Within DFT-PBEsol, Ti2NbRu3 in P4/mmm, #123 is found to have an incompressibility of 242 GPa.
Within DFT-PBE, Al3Pb in Pm-3m, #221 is found to have an incompressibility of 50 GPa.
w-BN in P63mc was studied in DFT-PBEsol, where its incompressibility equals 387 GPa. When it is measured, the bulk modulus is 400 GPa (wurtzite, 300 K).
Within PET-OMAD-S (machine-learned potential), hafnium metal (Hf) in Fm-3m, #225 is found to have an incompressibility of 110 GPa. In experiments on Hf (P63/mmc), the bulk modulus is 109 GPa (300 K).
AlBN2 in Cm (-1% biaxial strain in the (001) plane) was studied in rev-vdW-DF2, where its incompressibility equals 230 GPa.
Within DFT-r2SCAN, W5Ti3 in R32, #155 is found to have an incompressibility of 229 GPa.
Within MACE-MPA-0 (machine-learned potential), lutetium monosulfide (LuS) in Fm-3m, #225 (lattice fixed to that of LaS) is found to have an incompressibility of 26 GPa.
Ti3AlC in Pm-3m was studied in DFT-PBEsol, where its incompressibility equals 163 GPa. Measurements on it find a bulk modulus of 140.4 GPa (powder).
ZrSiC2 in P3m1 was studied in DFT-PBEsol, where its incompressibility equals 165 GPa.
CuAl in P63/mmc was studied in DFT-r2SCAN, where its incompressibility equals 123 GPa.
3C-SiC in F-43m was studied in DFT-PBEsol, where its incompressibility equals 221 GPa. When it is measured, the bulk modulus is 225 GPa (β (3C), 298 K, from elastic constants).
Within DFT-r2SCAN, Ti2RuCu in P4/mmm, #123 is found to have an incompressibility of 180 GPa.
CaMg2P2 in P-3m1, #164 was studied in DFT-PBEsol, where its incompressibility equals 60 GPa.
β-tin monotelluride (at 3 GPa) was studied in DFT-PBEsol, where its incompressibility equals 61 GPa. In the lab, SnTe (cubic, Fm-3m) at ambient pressure shows a bulk modulus of 44.7 GPa (single crystal, 150 K, from single-crystal elastic constants).
B3 beryllium selenide was studied in DFT-PBEsol, where its incompressibility equals 80 GPa. As measured, it has a bulk modulus of 92 GPa (zincblende).
Within DFT-PBEsol, Mg2SeS in P4/mmm, #123 is found to have an incompressibility of 71 GPa.
hexagonal titanium diboride (at 2.5 GPa) was studied in DFT-PBEsol, where its incompressibility equals 275 GPa. Experiment gives TiB2 (hexagonal, P6/mmm) at ambient pressure a bulk modulus of 240 GPa (from single-crystal elastic constants).
Li5Mg3 in Cmmm, #65 was studied in DFT-PBEsol, where its incompressibility equals 23 GPa.
ScAlN2 in P3m1, #156 was studied in DFT-PBEsol, where its incompressibility equals 162 GPa.
HgZnTe2 in P-4m2 was studied in DFT-PBEsol, where its incompressibility equals 46 GPa.
GeSi3 in P-4m2, #115 ((001) plane strained biaxially by -0.8%) was studied in DFT-PBEsol, where its incompressibility equals 92 GPa.
TiMo in Pm-3m was studied in EAM (force field), where its incompressibility equals 178 GPa.
NaMgAs in P4/nmm, #129 was studied in DFT-PBEsol, where its incompressibility equals 35 GPa.
wurtzite zinc(II) sulfide (+0.8% strain applied along the [0001] axis) was studied in DFT-PBEsol, where its incompressibility equals 78 GPa. As measured, unstrained ZnS (P63mc) has a bulk modulus of 76 GPa (single crystal).